DFT results

formula  space group  system  theory  remark  result  experimental value
copper monoxide  P6_3mc, No. 186  -  AM05  -  density of states N(E) averaged over approximately EF ± 0.4 eV 1.114 states/eV per atom  -
chromium(IV) oxide  -  (100)-oriented slab, ~9 Å thick, outermost O replaced by Se  DFT-PBE  -  work function 5.4 eV  -
CaLaSn  P6_3/mmc, No. 194  -  DFT-PBE  -  length of lattice vector a 5.506 Å; c-axis length 7.182 Å  -
(10-10) gold monosulfide surface  P6_3mc, No. 186  9.9 Å thin film  DFT-PBEsol  -  surface formation energy 0.2 J m⁻²  -
carbon  -  substitutional B atom in a sheet, 1 in every 32 substituted  DFT-PBEsol  -  work function 5.2 eV  -
(10-10) wurtzite magnesium telluride surface  P6_3mc, No. 186  7.9 Å thin film  PET-MAD-S 1.6 (machine-learned potential)  -  surface formation energy 0.3 J m⁻²  -
Al2InGaO6  R3  Si substituting for Ga, 1 in 4  DFT-PBEsol  -  substitutional energy -0.2 eV  -
ordered In0.5Ga0.5S0.25Se0.75  P3m1, No. 156  -  PBE+D3(BJ)  -  length of lattice vector a 3.853 Å; c-axis length 16.24 Å  -
ordered W0.25Mo0.75Te2  Pmm2, No. 25  -  DFT (r2SCAN)  doubtful: it includes the strain energy of another functional's geometry  ΔHf -0.3 eV atom⁻¹  -
Ga2AlAs3  Imm2  (010) surface, 6.0 Å film  optB88-vdW  -  EA 5.1 eV  -
Nb2CN  P-6m2  Cl substituting for C, 1 in 12  DFT (r2SCAN)  -  substitutional energy 0.4 eV  -
half-Heusler MgCuBi  F-43m, No. 216  neutral Bi vacancy, 24-atom supercell, elemental reference states  PBE+D3  -  formation energy 2.5 eV  -
ordered NiGe0.5Si0.5  Pmm2, No. 25  -  DFT-PBE  -  density of states N(E) averaged over approximately EF ± 0.2 eV 0.323 states/eV per atom; Fermi velocity averaged over the Fermi surface 5.756 10⁵ m/s  -
(10-10) α-gallium mononitride surface  -  8.3 Å thin film  vdW-DF-cx  -  surface formation energy 1.9 J m⁻²  -
elemental tantalum  -  (110)-oriented slab, ~14 Å thick, outermost Ta replaced by Au  DFT-PBE  -  calculated bandgap energy 0.0 eV  -
HfZrTiSe6  P312, No. 149  2D sheet, 2-layer stack  vdW-DF-cx  doubtful  density of states N(E) averaged over approximately EF ± 0.2 eV 0.093 states/eV per atom  -
Mo2ReS5Se  Cm, No. 8  2D sheet, 1L  PBE+D3(BJ)  -  ΔHf -0.7 eV atom⁻¹  -
PbSnSTe  R3m, No. 160  -  DFT-PBEsol  -  min. optical phonon freq. at Γ (imag. as negative) 35.35 1/cm  -
double perovskite Cs2AgInBr6  Fm-3m  Se substituting for Br, 8.33% Se  DFT-PBEsol  -  calculated E_gap (HOMO-LUMO) 0.026 eV  -
(100) tetragonal barium iron arsenide surface  I4/mmm, No. 139  9.8 Å thin film  RPBE  doubtful  work function 3.7 eV  BaFe2As2 (122-type iron arsenide, I4/mmm): work function 1.8 eV ((001) face, photoemission spectroscopy)
PdAs2  Pa-3  -  DFT-PBE  -  density of states N(E) averaged over approximately EF ± 0.4 eV 0.268 states/eV per atom  -
γ-nickel  -  -  DFT-PBE  -  density of states N(E) averaged over approximately EF ± 0.2 eV 1.548 states/eV per atom; Fermi velocity averaged over the Fermi surface 3.026 10⁵ m/s; spin polarization near the Fermi level -78.79 %; highest spin moment of any atom 0.616 Bohr magnetons  ordered moment 0.62 μB (for Ni, neutron scattering)
Ti5SiN8  I-4, No. 82  neutral N self-interstitial, 28-site supercell  DFT-PBEsol  -  highest spin moment of any atom 0.307 Bohr magnetons  -
MoSSe  P3m1, No. 156  2D sheet, 5-layer stack  r²SCAN+D3(BJ)  doubtful  EA 3.8 eV  -